Simulation summary

compound  symmetry  system  functional  remark  result  measured
Li2AlGaTe4  I-4  -  DFT-PBEsol  -  calculated band-gap energy 1.7 eV  -
zinc-blende GaP  F-43m  -1.6% biaxial strain in the (001) plane  GW (G0W0 from PBE)  -  calculated band-gap energy 2.0 eV  unstrained GaP (zinc blende, F-43m): band gap = 2.26 eV (indirect)
MgGeN2  P3m1, no. 156  (0001)-plane biaxial strain: +1.6%, cell clamped out of plane  DFT-HSE06  -  calculated band-gap energy 1.2 eV  MgGeN2 (Pna21): band gap = 4.28 eV (film, optical transmittance)
ZnSiN2  P3m1  -2% biaxial strain in the (0001) plane  PBEsol on HSE06 bands with spin–orbit coupling  -  μn (directional avg., T = 300 K) 459.8 cm²/(V s); average in-plane electron mobility at 300 K (strain plane) 457.4 cm²/(V s); electron drift mobility at 300 K, perpendicular to the strain plane 464.7 cm²/(V s); direction-averaged hole drift mobility at 300 K 28.21 cm²/(V s); 300 K average hole mobility in the plane of the applied strain 37.06 cm²/(V s); p-type carrier mobility at 300 K, perpendicular to the plane of applied strain 10.51 cm²/(V s)  -
PdAuGaSb  P3m1  -  DFT-r2SCAN  -  heat of formation -0.3 eV/atom  -
InB2N2P  P3m1, no. 156  -  LAK  -  directional harmonic mean hole mass ⟨1/mh*⟩⁻¹ 0.327 mₑ  -
fcc Ca  -  -  DFT-PBEsol  -  volume per atom 41 Å³/atom  volume = 43.34 Å³/atom (diffraction)
rock-salt InN  Fm-3m  -  PET-OMat-S (machine-learned potential)  -  B0 150 GPa  bulk modulus = 170 GPa
AgNi  P-3m1, no. 164  -  DFT (LDA)  -  electronic DOS in a window of about ±0.2 eV centered on the Fermi energy 1.173 states/eV per atom; average band velocity magnitude at EF 2.473 10⁵ m/s; spin polarization near EF -67.73 %; largest atomic spin magnetic moment 0.554 Bohr magnetons  -
ZrTi3O8  C222, no. 21  -  DFT-PBE  -  volume per atom 12 Å³/atom  -
GaBPSb  P3m1, no. 156  at p = 3 GPa  DFT-PBEsol  -  cell length a 3.702 Å; lattice constant c 6.209 Å; density ρ 5.256 g/cm3; mean distance to the closest neighbouring atom 2.128 Å; d_min(P–first shell) 1.967 Å; d_max from P to its first coordination shell 1.967 Å  -
In3NP2  P3m1  -  DFT-PBEsol  without LO-TO splitting  highest-frequency Γ mode without LO–TO splitting 491 cm⁻¹  -
Ti2CN  P4/mmm, no. 123  -  GFN1-xTB (tight binding)  -  alloy formation enthalpy from the Fm-3m parent compounds TiC and TiN -57.85 meV atom⁻¹  -
body-centered tetragonal In  -  +2.4% uniaxial strain parallel to [100]  DFT-PBEsol  doubtful: the k-mesh, or the interpolation on it, may be too coarse  strain energy -0.343 meV atom⁻¹; uniaxial tensile stress (negative in compression) 0.259 GPa  -
hexagonal diamond Si  P6_3/mmc, no. 194  under biaxial strain of +2% in the (0001) plane  DFT-PBEsol  -  elastic constant C33 198.6 GPa; elastic constant C44 47.21 GPa; strain energy 10.89 meV atom⁻¹; average in-plane stress (tensile positive) 4.231 GPa; νH 0.206; polycrystalline longitudinal sound velocity 8.430 km/s  unstrained Si (Fd-3m): longitudinal speed of sound = 9101 m/s; unstrained Si (diamond, Fd-3m): Poisson's ratio = 0.27 (single crystal, 300 K)
Be  P6_3/mmc, no. 194  -  DFT-PBEsol  without LO-TO splitting  highest-frequency Γ mode without LO–TO splitting 707 cm⁻¹  -